DFT results

HSE06 predicts that SrAgIrGe2 (strontium silver iridium germanide) in I-4m2 has a volume of 20.1 Å³ per atom. PET-OMat-S (machine-learned potential) predicts that MgSiO3 in R32 has a volume of 8.9 Å³ per atom. Measurements on MgSiO3 (Pbca) find a volume of 10.39 Å³/atom (diffraction). PBEsol gives Cs2PbBr4 in C2/m (+2% biaxial strain in the (010) plane) a volume of 39.4 Å³ per atom. BEEF-vdW gives ordered MgSe0.75Te0.25 in R3m a volume of 29.0 Å³ per atom. PET-MAD-S 1.6+D3(BJ) (machine-learned potential) predicts that Sc2Se3 in P-3m1 has a volume of 24.2 Å³ per atom. vdW-DF2 gives intermetallic MoIr in P4/mmm a volume of 16.1 Å³ per atom. In the lab, MoIr (Pmma) shows a volume of 14.64 Å³/atom (diffraction). r2SCAN gives intermetallic Cs4BaSr3Bi4 in I-42m a volume of 51.9 Å³ per atom. r2SCAN+SOC gives Ca2TaN3 in C2/c a volume of 15.3 Å³ per atom. PBEsol gives C2GeSi4Sn5 in Cm ((001)-plane biaxial strain: +1%) a volume of 21.8 Å³ per atom. r2SCAN gives ordered K0.75Rb0.25Cl in Cmmm a volume of 32.4 Å³ per atom. PBEsol predicts that Cd3GaIn2P3Se3 in Cm ((010)-plane biaxial strain: +0.8%) has a volume of 25.8 Å³ per atom. PET-OMAD-S (machine-learned potential) predicts that Cd4Mg2S3SeTe2 in P1 has a volume of 27.6 Å³ per atom.